Calculated properties

According to MEAM (force field), 3C-SiC has a shear modulus (Hill average) of 131.1 GPa, a Young's modulus (Hill average) of 330.6 GPa, an energy of mixing from Si and C in the Fd-3m structure of -375.3 meV/atom, a Poisson's ratio (Hill average) of 0.261, a longitudinal speed of sound in a polycrystal of 11.23 km/s and a transverse speed of sound in a polycrystal of 6.387 km/s. In experiments on SiC (F-43m), the shear modulus is 192 GPa (zinc blende (3C, beta), quoted earlier experiment), the Young's modulus is 414 GPa (polycrystal, chemically vapor-deposited), the Poisson's ratio is 0.16 (beta, ceramic, sintered, about 93% dense) and the longitudinal speed of sound is 11.2 km/s (cubic). In experiments on SiC (phase not stated), the transverse speed of sound is 7.54 km/s (ceramic, armour-grade tile, density 3.152 g/cm3, ultrasonic).
According to SevenNet-0 (machine-learned potential), PdPtGe₂ in Pmn2₁ has a shear modulus (Hill average) of 19.86 GPa, a Young's modulus (Hill average) of 56.52 GPa, a highest zone-centre vibration of the computed cell of 195.9 cm⁻¹ and an energy of mixing from PtGe and PdGe in the Pnma structure of -10.17 meV/atom.
At the SevenNet-0 (machine-learned potential) level, CoCu2Au3In6 in P2/m shows a shear modulus (Hill average) of 14.63 GPa, a Young's modulus (Hill average) of 41.33 GPa, a highest zone-centre vibration of the computed cell of 199.2 cm⁻¹, an energy of mixing from CoAuIn2 and CuAuIn2 in the Cmmm structure of -10.99 meV/atom, a Poisson's ratio (Hill average) of 0.413 and a longitudinal speed of sound in a polycrystal of 3.200 km/s.
At the PET-OMat-S (machine-learned potential) level, TaV2Mn3Sn2 in Amm2 shows a shear modulus (Hill average) of 56.00 GPa, a Young's modulus (Hill average) of 141.4 GPa, a highest zone-centre vibration of the computed cell of 275.0 cm⁻¹, an energy of mixing from V3Mn3Sn2 and Ta3Mn3Sn2 in the P-6m2 structure of 1.722 meV/atom, a Poisson's ratio (Hill average) of 0.262 and a longitudinal speed of sound in a polycrystal of 4.360 km/s.
According to PBE, Sc₅GaN₆ in C2/m has a shear modulus (Hill average) of 136.0 GPa and a Young's modulus (Hill average) of 331.8 GPa.
According to SevenNet-l3i5 (machine-learned potential), SrCuMnAs₂ in I4̄m2 (remark: doubtful: it relaxed to a cell whose proportions differ from the given one's by over 8%) has a shear modulus (Hill average) of 18.56 GPa, a Young's modulus (Hill average) of 49.42 GPa, an elastic constant C11 of 85.21 GPa, an elastic constant C12 of 28.82 GPa, an elastic constant C13 of 36.42 GPa and an elastic constant C33 of 67.27 GPa.
At the PBE level, ordered Si₀.₇₅Ge₀.₂₅C in P4̄3m shows a shear modulus (Hill average) of 175.2 GPa, a Young's modulus (Hill average) of 407.8 GPa, an energy of mixing from SiC and GeC in the F-43m structure of 6.720 meV/atom, a Poisson's ratio (Hill average) of 0.164, a Vickers hardness (empirical estimate) of 26.45 GPa and a longitudinal speed of sound in a polycrystal of 10.57 km/s.
According to MEAM (force field), CoNi2 in C2/m has a shear modulus (Hill average) of 92.46 GPa, a Young's modulus (Hill average) of 241.5 GPa, a Poisson's ratio (Hill average) of 0.306, a longitudinal speed of sound in a polycrystal of 6.102 km/s, a transverse speed of sound in a polycrystal of 3.226 km/s and an elastic Debye temperature of 483.0 K.
At the PET-OMat-S (machine-learned potential) level, Cd₂Mn₃Te₅ in R3m (remark: not the ground state) shows a shear modulus (Hill average) of 11.64 GPa and a Young's modulus (Hill average) of 31.46 GPa.
According to PET-OMAD-S (machine-learned potential), Ta₅SbAs₃ in Cm has a shear modulus (Hill average) of 68.49 GPa, a Young's modulus (Hill average) of 172.8 GPa, a highest zone-centre vibration of the computed cell of 258.6 cm⁻¹, an energy of mixing from Ta5As4 and Ta5Sb4 in the I4/m structure of -2.170 meV/atom, a Poisson's ratio (Hill average) of 0.262 and a longitudinal speed of sound in a polycrystal of 4.142 km/s.
According to MACE-MPA-0 (machine-learned potential), Ni₄AgZn₅ in P4/mmm has a shear modulus (Hill average) of 32.75 GPa, a Young's modulus (Hill average) of 90.06 GPa, an elastic constant C11 of 168.0 GPa, an elastic constant C12 of 80.28 GPa, an elastic constant C13 of 117.2 GPa and an elastic constant C33 of 120.1 GPa.
According to MACE-MPA-0 (machine-learned potential), CaMgSi2O6 in R-3 has a shear modulus (Hill average) of 73.43 GPa, a Young's modulus (Hill average) of 184.4 GPa, an elastic constant C11 of 334.1 GPa, an elastic constant C12 of 93.39 GPa, an elastic constant C13 of 25.18 GPa and an elastic constant C33 of 220.2 GPa. Experimentally, CaMgSi2O6 (clinopyroxene, C2/c) has a shear modulus of 67 GPa (298 K). Experimentally, CaMgSi2O6 (diopside, C2/c) has a Young's modulus of 160.3 GPa (isotropic mean value for mineral).
According to PBEsol+D3(BJ), ordered Mg₀.₇₅Zn₀.₂₅O in P4̄3m has a shear modulus (Hill average) of 39.96 GPa, a Young's modulus (Hill average) of 108.9 GPa and an energy of mixing from ZnO and MgO in the F-43m structure of -14.89 meV/atom.
According to SevenNet-l3i5 (machine-learned potential), ordered In₀.₂Ga₀.₄Al₀.₄As in Cm has a shear modulus (Hill average) of 28.93 GPa, a Young's modulus (Hill average) of 74.63 GPa and a highest zone-centre vibration of the computed cell of 337.5 cm⁻¹.
According to PBEsol, zinc-blende Si₀.₅Ge₀.₅ has a shear modulus (Hill average) of 56.29 GPa, a Young's modulus (Hill average) of 137.3 GPa, a Poisson's ratio (Hill average) of 0.220, a longitudinal speed of sound in a polycrystal of 6.339 km/s, a transverse speed of sound in a polycrystal of 3.801 km/s and an elastic Debye temperature of 450.5 K.
At the PET-OMat-S (machine-learned potential) level, CuNi₃Zn₄ in I4/mmm shows a shear modulus (Hill average) of 55.38 GPa, a Young's modulus (Hill average) of 146.8 GPa, a highest zone-centre vibration of the computed cell of 257.7 cm⁻¹, an energy of mixing from CuZn and NiZn in the P4/mmm structure of -1.471 meV/atom, a Poisson's ratio (Hill average) of 0.325 and a longitudinal speed of sound in a polycrystal of 5.011 km/s.
According to PET-OMat-S (machine-learned potential), ordered Mg₃Sb₁.₅As₀.₅ in R3̄m has a shear modulus (Hill average) of 21.25 GPa, a Young's modulus (Hill average) of 54.05 GPa, an elastic constant C11 of 66.55 GPa, an elastic constant C12 of 26.22 GPa, an elastic constant C13 of 21.67 GPa and an elastic constant C33 of 84.06 GPa.
According to PET-OMAD-S (machine-learned potential), NbMo₂ in P3̄m1 has a shear modulus (Hill average) of 75.15 GPa, a Young's modulus (Hill average) of 202.8 GPa, an elastic constant C11 of 321.1 GPa, an elastic constant C12 of 166.0 GPa, an elastic constant C13 of 187.7 GPa and an elastic constant C33 of 289.2 GPa.
According to PBEsol, ordered Ge₀.₃Si₀.₇ in Imm2 has a shear modulus (Hill average) of 58.48 GPa and a Young's modulus (Hill average) of 143.1 GPa.
At the PBE level, CsRbHfF6 in P3m1 shows a shear modulus (Hill average) of 8.73 GPa, a Young's modulus (Hill average) of 22.91 GPa, a highest zone-centre vibration of the computed cell of 565.8 cm⁻¹, an energy of mixing from Cs2HfF6 and Rb2HfF6 in the P-3m1 structure of 4.207 meV/atom, a Poisson's ratio (Hill average) of 0.311 and a longitudinal speed of sound in a polycrystal of 2.581 km/s.
According to SevenNet-0 (machine-learned potential), BaPbO3 in Imma has a shear modulus (Hill average) of 29.22 GPa, a Young's modulus (Hill average) of 79.34 GPa, a Poisson's ratio (Hill average) of 0.357, a longitudinal speed of sound in a polycrystal of 4.085 km/s, a transverse speed of sound in a polycrystal of 1.925 km/s and an elastic Debye temperature of 253.2 K. When BaPbO3 (phase not stated) is measured, the Debye temperature is 166 K (oxygen-deficient, n-type).
At the LDA level, SnSi₅ in C2/m shows a shear modulus (Hill average) of 50.99 GPa, a Young's modulus (Hill average) of 126.9 GPa, a Poisson's ratio (Hill average) of 0.245 and a Vickers hardness (empirical estimate) of 7.699 GPa.
At the PET-OMat-S+D3(BJ) (machine-learned potential) level, AlInGaSe2S in Cm shows a shear modulus (Hill average) of 15.61 GPa, a Young's modulus (Hill average) of 39.34 GPa, a highest zone-centre vibration of the computed cell of 412.1 cm⁻¹ and an energy of mixing from In2GaSe2S and Al2GaSe2S in the Cm structure of -19.48 meV/atom.
According to PBEsol, zinc-blende AlP in F4̄3m has a shear modulus (Hill average) of 45.71 GPa, a Young's modulus (Hill average) of 116.7 GPa, an elastic constant C11 of 127.8 GPa, an elastic constant C12 of 66.36 GPa, an elastic constant C44 of 59.66 GPa and a Poisson's ratio (Hill average) of 0.276.